Lattice constant a, by material and method

Tb4PtGa12 (Im-3m). Measurements give 8.585 Å. Calculations give 8.485 Å with PBEsol.

LuOBr (P4/nmm). In the lab it is 3.765 Å (293 K, diffraction). Calculations give 3.704 Å with PBEsol, 3.745 Å with r²SCAN+D3(BJ) and 3.765 Å with r2SCAN.

KNdTe2 (R-3m). Measurements give 4.578 Å (diffraction). Calculations give 4.545 Å with PBEsol.

Zr5Sn3 (P63/mcm). Experiment gives 8.461 Å (Mn5Si3 type) and 8.46 Å (D8_8 type, single crystal, X-ray diffraction). Calculations give 8.438 Å with PBEsol, 8.521 Å with r2SCAN, 8.535 Å with PBE, 8.49 Å with PBE0 and 8.48 Å with HSE06.

4H-SnS2 (P63mc). In the lab it is 3.645 Å (4H). Calculations give 3.662 Å with r²SCAN+rVV10, 3.666 Å with PBE+D3(BJ), 3.74 Å with rVV10, 3.648 Å with HSE06+D3 and 3.685 Å with rev-vdW-DF2.

MgLaCu (P-62m). Measurements give 7.725 Å (ZrNiAl type). Calculations give 7.628 Å with r2SCAN.

Li3CeBi2 (P-3m1). Measurements give 4.679 Å (single crystal, single-crystal X-ray diffraction). Calculations give 4.652 Å with PBEsol.

CsSn2Cl5 (I4/mcm). Measurements give 8.153 Å (diffraction). Calculations give 8.228 Å with PBE and 8.181 Å with r2SCAN.